Calculated properties

Formula	Symmetry	System	experiment	Theory	Remark	Result
YbPdGa	Pnma, no. 62	(101) facet, top layer PdGa, then Ga	-	r2SCAN	-	tensile surface stress averaged over directions 0.7 N/m
Bi3SbO7	P-1, no. 2	antimony self-interstitial, at the allowed chemical potentials that minimize its formation energy	-	r2SCAN with HSE06 band edges	-	formation energy with Fermi level in mid gap 2.04 eV
Ba2Ta15O32	R-3, no. 148	-	volume 12.61 Å³/atom (diffraction)	r2SCAN	-	volume 12.8 Å³ per atom
sodium tetrachloropalladate	P4/ncc, no. 130	(100) facet, top layer Cl, then Na, from the bulk band edges	-	HSE06	-	electron affinity 3.43 eV
scandium vanadate	Cmcm, no. 63	missing scandium atom, at the allowed chemical potentials that minimize its formation energy	-	r2SCAN with HSE06 band edges	further charges may be stable	formation energy with Fermi level in mid gap 4.02 eV
monoclinic hafnia	-	defect pair of magnesium on the hafnium site and lanthanum on the hafnium site	-	HSE06	the host may rearrange around La_Hf–Mg_Hf(+2); the host may rearrange around La_Hf(+2); the host may rearrange around Mg_Hf(+2)	binding energy (positive if they attract) (Fermi level at the host's own trapped hole's level) 0.38 eV
AgInTeS	I-42d	random alloy	-	HSE06	-	calculated band gap with spin-orbit coupling 0.99 eV; calculated gap bowing 0.60 eV
NiPdGe	P4/nmm	(001) surface, ending in Pd over Ge	-	r2SCAN	-	tensile surface stress averaged over directions 1.7 N/m